DFT results

Hf2ZrTiS8 in Pm / r²SCAN+D3(BJ) (remark: doubtful: the cell and its end members may not have kept one structure) / mixing energy relative to HfZrS4 and HfTiS4 in the P2/m structure: 7.545 meV per atom
half-Heusler HfPtGe in F-43m, +2.4% uniaxial strain along [001] / LDA / strain energy: 4.156 meV per atom / uniaxial tensile stress (negative in compression): 3.019 GPa
GaPt2Sc in I-4m2, no. 119 / r2SCAN / room-temperature resistivity: 19.7 uOhm cm
ordered Cs0.25Li0.75Cl in Cmmm, no. 65 / HISS+SOC / computed Eg: 6.30 eV
AlV3Nb2 in R-3m, no. 166, biaxially strained by +2.4% in the (11-20) plane, cell otherwise fixed / r²SCAN-L / DOS within ~0.2 eV of EF: 1.135 states/eV per atom
MoIr5 in Cmmm, at 16 GPa / HSE12s / mean atomic volume: 13.5 Å³/atom
SnCa2Se3 in P-3m1, no. 164 / MACE-MPA-0 (machine-learned potential) / elastic tensor component C44: 35.92 GPa / ν_VRH: 0.253 / longitudinal sound speed in the polycrystalline material: 4.399 km/s / shear sound speed (polycrystalline): 2.530 km/s / Debye temperature from elastic constants: 277.5 K
Sn2CdSe2Te in P3m1, no. 156, (0001) in-plane biaxial strain of +3% / r2SCAN / computed Eg^dir: 0.345 eV
VMg2I6 in P-31m, no. 162 / rev-vdW-DF2 / enthalpy of formation: -1.17 eV per atom
Sr4SbTe2Cl in I4/mmm, no. 139, (100) in-plane biaxial strain of -1.2% / SevenNet-0+D3(BJ) (machine-learned potential) / strain energy: 2.480 meV per atom / mean in-plane normal stress in the tension-positive convention: -0.973 GPa
Ge3Si2C in I-4m2, no. 119, (001) in-plane biaxial strain of -1% / PBEsol+D3(BJ) / DOS within ~0.2 eV of EF: 0.051 states/eV per atom
GeSbO2I in I4mm, no. 107 / SevenNet-0 (machine-learned potential) / mean atomic volume: 20.0 Å³/atom
BiSrBS4 in C2/m, no. 12, (100) in-plane biaxial strain of -1.2% / r2SCAN / unit-cell parameter a: 14.58 Å / b lattice parameter: 6.125 Å / cell length c: 7.501 Å / volumetric mass density: 4.413 g/cm^3 / avg. NN distance rNN: 2.189 Å / shortest B–neighbor distance in the first coordination shell: 1.794 Å
ScSO in Cmce, no. 64 / LDA / computed Eg: 0.62 eV
GaAg2YSi in Cmcm, no. 63 / r2SCAN / mean atomic volume: 18.9 Å³/atom
Sn2CdPbSe4 in Pmmm, no. 47, +2.25% [100]/[010] shear strain / SevenNet-0 (machine-learned potential) (remark: without LO-TO splitting) / top zone-centre optical mode: 141 cm⁻¹
Ba3SiO in Imma, no. 74, pressurized to 4.5 GPa / r2SCAN (remark: without LO-TO splitting) / top zone-centre optical mode: 354 cm⁻¹
AlP in P42/mnm, no. 136, (100) in-plane biaxial strain of -1.5% / r²SCAN+D3(BJ)-ATM (remark: without LO-TO splitting) / top zone-centre optical mode: 480 cm⁻¹
LuY3Sb2Te2 in Cm, no. 8 / r²SCAN+D3(BJ)-ATM / DOS within ~0.4 eV of EF: 0.390 states/eV per atom / mixing energy relative to Y2SbTe and Lu2SbTe in the R-3m structure: 0.148 meV per atom
Zr2HfC2 in C2/m, no. 12 / optB88-vdW / mean atomic volume: 15.5 Å³/atom
Ga3Ni3Co3Zr2Hf in Imm2, no. 44 / HSE06 (remark: doubtful: it includes the strain energy of another functional's geometry) / enthalpy of formation: -0.64 eV per atom
MgZn2O3 in P3m1, at 20 GPa / HSE06 / computed Eg: 3.27 eV [experimental value: MgZn2O3 (alloy, P63mc): band gap = 3.99 eV (film, optical transmission)]
GaBP2 in Pmc21 / r2SCAN / harmonic average of the effective mass of holes over crystal directions: 0.319 m_e
Al5GaAs6 in C222, no. 21 / PET-OMAD-S (machine-learned potential) / B0: 67 GPa
VRb2KO4 in I-42m, no. 121, pressurized to 2.5 GPa / PBEsol / computed Eg: 3.73 eV
SrPbSO6 in P312 / PBEsol+D3(BJ) / enthalpy of formation: -1.54 eV per atom
Co2IrSi3 in P4/mmm / PBEsol / computed Eg: 0.00 eV
TaGeSe2 in P-6m2, no. 187 / r2SCAN / enthalpy of formation: -0.48 eV per atom
Zr6C5 in C2/m, no. 12, same cell size and shape as Ti6C5 / r2SCAN / room-temperature resistivity: 11.6 uOhm cm
La2Mg3Sr in P4/mmm, no. 123 / r²SCAN+SOC / enthalpy of formation: -0.10 eV per atom
BaCu2GeS4 in P3121, at 1 GPa / PBEsol (remark: doubtful) / static dielectric constant ε0: 11.5
Cu2SiS3 in Cmc21, no. 36, (001) in-plane biaxial strain of -1% / r2SCAN / lowest zone-centre optic mode frequency (negative when imaginary): 70.78 cm⁻¹